Simulation summary

We ran GLLB-SC on a sheet of ZrPtS4 (+1% uniaxial strain in its plane, at right angles to a shortest lattice vector) and found that its calculated band gap is 1.43 eV. We ran PBEsol on YIn2GaN4 [I4/mmm] (remark: doubtful: the gap is so narrow that the bands may be crossed or inverted) and found that its calculated band gap is 0.06 eV. We ran GW (G0W0 from PBE) on cubic perovskite AlLaO3 (ε_[110] = +3%, uniaxial) and found that its calculated band gap is 4.34 eV. In the lab, unstrained AlLaO3 (perovskite, R-3c) shows a band gap of 5.6 eV. We ran HSE06@PBE on Al2AsSb [R3m] (+2.25% shear strain between [1-100] and [0001]) and found that its calculated band gap is 0.95 eV. When ScTaO4 [I-4m2] (+3% uniaxial strain along [100], other dimensions held) is calculated with AM05, the calculated band gap is 2.53 eV. When trigonal Al3AsNP [#156] (ε_[0001] = -1.5%, uniaxial) is calculated with HSE03, the calculated band gap is 0.00 eV. When hexagonal AlHf2N3Ti2 [#194] is calculated with r2SCAN, the calculated band gap is 0.00 eV. When a two-dimensional (2D) nanosheet of S2W is calculated with PBE0@PBE, the calculated band gap is 3.13 eV. We ran r2SCAN on BaAgBi [P63/mmc] (at 1 GPa) and found that its calculated band gap is 0.00 eV. When Mg2ZnO3 [P-3m1] (+2.4% biaxial strain in the (0001) plane, other dimensions held) is calculated with HSE06@PBE, the calculated band gap is 4.91 eV. We ran HSEsol on hexagonal SSe3W2 [#187] and found that its calculated band gap is 0.96 eV. When monoclinic BaO6SrTi2 [#6] (2 GPa) is calculated with PBE0, the calculated band gap is 4.31 eV. In the lab, Ba0.5Sr0.5TiO3 (alloy, Pm-3m) shows an optical gap of 3.2 eV (film, spin-coated at 8000 rpm on Si(100), annealed 850 C, reflectance Tauc plot). When Li8ZrO6 [R-3] is calculated with PBE, the calculated band gap is 5.00 eV. We ran PBEsol on GaN (+0.5% equibiaxial strain in (0001)) and found that its calculated band gap is 1.88 eV. When unstrained GaN (P63mc) is measured, the band gap is 3.4 eV (bulk). We ran GLLB-SC on cubic BaO3Zr (ε_[111] = -1.2%, uniaxial) and found that its calculated band gap is 6.12 eV. Experimentally, unstrained BaO3Zr (Pm-3m) has a band gap of 5.02 eV (powder, diffuse reflectance). We ran HSE06 on a sheet of MnBi2Te4 and found that its calculated band gap is 1.47 eV. We ran HSE06 on open-framework Si (Si24) and found that its calculated band gap is 1.08 eV. When it is measured, the band gap is 1.35 eV (Si24, quasi-direct). We ran LDA (VWN) on monoclinic O3Pb2Sn [#11] (ε_[100] = -3.6%, uniaxial) and found that its calculated band gap is 0.37 eV. We ran HSE06 on monoclinic Cd3S3SeZn [#6] (+2.25% strain along [010], no Poisson relaxation) and found that its calculated band gap is 2.17 eV. When monoclinic HfSSe [#12] (shear strain of +1.2% between the [010] and [100] directions) is calculated with HSE06@PBE, the calculated band gap is 1.14 eV. We ran MS2 on monoclinic As5Ga8P3 [#3] and found that its calculated band gap is 1.41 eV. We ran PBEsol on hexagonal CrNb3S6 [#182] and found that its calculated band gap is 0.00 eV. When tetragonal O6Pb2TiZr [#123] is calculated with PBE+U, the calculated band gap is 2.15 eV. We ran HSE06@PBE on orthorhombic AlGa2N3 [#71] (ε_[100] = -3%, uniaxial) and found that its calculated band gap is 2.41 eV. In the lab, AlGa2N3 (alloy, P63mc) shows a band gap of 4.09 eV (film, photoluminescence peak).